DFT results

## TaNbN2 in P-3m1
DFT-PBE results
atomic volume: 10.9 Å3/atom

## rock-salt InN in Fm-3m
SCAN results
atomic volume: 12.5 Å3/atom
experiment: InN (P63mc): volume = 15.39 Å³/atom (diffraction)